Computed values

GFN1-xTB (tight binding) gives Ti3NbN4 in R-3m (+4.5% biaxial strain in the (0001) plane) an E_strained − E_unstrained of 43.52 meV/atom and a mean in-plane stress σ∥ (positive = tensile) of 16.42 GPa.
PBEsol gives tetragonal Mn2CaBaO6 in #123 (remark: not the ground state) a net spin moment of 0.60 μ_B/atom.
LDA predicts that rhombohedral Al4In3P3As4 in #160 (uniaxial strain ε = +0.8% along [0001]) (remark: doubtful: it includes the strain energy of another functional's geometry) has an E_strained − E_unstrained of 1.536 meV/atom.
LDA predicts that hexagonal Cs3IBr2 in #187 has a B0 of 16 GPa.
LDA gives BaSrRu2O6 in P4/mmm (remark: doubtful: it includes the strain energy of another functional's geometry) a formation energy per atom of -2.24 eV/atom.
PBEsol predicts that rhombohedral Zr2Hf2C3N in #160 (uniaxial strain ε = +3% along [0001]) has a cell volume per atom of 12.5 Å³ per atom.
SevenNet-l3i5 (machine-learned potential) gives monoclinic Ni2PtZrSi4 in #6 (remark: doubtful: it relaxed to a cell whose proportions differ from the given one's by over 8%) a formation energy per atom of -0.56 eV/atom.
rev-vdW-DF2 gives monoclinic Co3PtGe2Si2 in #6 a cell volume per atom of 13.4 Å³ per atom.
HSE06@PBE gives rhombohedral Cs6OBr4 in #167 a theoretical direct gap Eg,dir of 3.468 eV.
PBE gives rhombohedral PbInCo3S2 in #166 a theoretical direct gap Eg,dir of 0.258 eV.
MACE-MPA-0 (machine-learned potential) predicts that antifluorite ReK2Cl6 has a cell volume per atom of 29.2 Å³ per atom. Measurements on it find a volume of 26.64 Å³/atom (diffraction).
PBEsol gives tetragonal Ti2SnPbO6 in #123 a ρ of 7.181 g/cm³, an average nearest-neighbor distance ⟨dNN⟩ of 2.114 Å, a lattice parameter a of 3.912 Å, a unit-cell parameter c of 7.823 Å and a ⟨d⟩ from the Ti site to its 6 NNs of 1.956 Å.